First-principles data

[PBEsol+D3] Lu2Si2O7 (C2/m), +2% biaxial strain in the (010) plane: calculated band gap = 4.53 eV [experimental value: unstrained Lu2Si2O7 (C2/m): optical gap 7.15 eV (10 K, exciton peak in synchrotron VUV luminescence excitation)]
[PBE0] orthorhombic InNbS4 (Cmmm): calculated band gap = 0.44 eV
[WC] cubic Fe3GaP (Pm-3m): calculated band gap = 0.00 eV
[HSE06 hybrid DFT] orthorhombic Li2CoCl4 (Cmmm), under biaxial strain of -4.5% in the (001) plane: calculated band gap = 4.05 eV
[DFT (PBEsol)] monoclinic ordered Ga2Se1.5Te1.5 (C2), in the Sb4Se3Te3 lattice: calculated band gap = 0.33 eV
[GW (G0W0@PBE)] CdHgZnS3 (P3m1): calculated band gap = 0.91 eV
[r2SCAN meta-GGA] rhombohedral Bi2RuFeO6 (R3), under biaxial strain of +2.4% in the (0001) plane (remark: not the ground state): calculated band gap = 0.00 eV
[DFT (PBE)] monoclinic Lu4AlNbO10 (Cc), under biaxial strain of -2.4% in the (100) plane: calculated band gap = 3.46 eV
[vdW-DF] rhombohedral Ni3Pd (R-3m): calculated band gap = 0.00 eV
[optB88-vdW] dolomite-type CaB2SnO6, 6 GPa: calculated band gap = 4.10 eV
[HSE06+D3(BJ)] 2H-CuAlO2 (P63/mmc), -3.6% biaxial strain in the (0001) plane, other dimensions held: calculated band gap = 3.49 eV
[HSE06@PBE] tetragonal Rb2TaNbO6 (P4/mmm): calculated band gap = 3.42 eV
[r²SCAN0] orthorhombic InAlPAs (Pmm2), [100]–[010] shear strain: +5.4%: calculated band gap = 2.44 eV
[DFT (PBEsol)] CuRu3 (R-3m): calculated band gap = 0.00 eV
[r²SCANh] GeBiSbTe4 (R-3m), at 2 GPa: calculated band gap = 0.60 eV [experimental value: GeBiSbTe4 (trigonal, R-3m) at ambient pressure: band gap 0.2 eV]
[HSE06@PBE] hexagonal GaBN2 (P-62m), 0.5 GPa: calculated band gap = 3.49 eV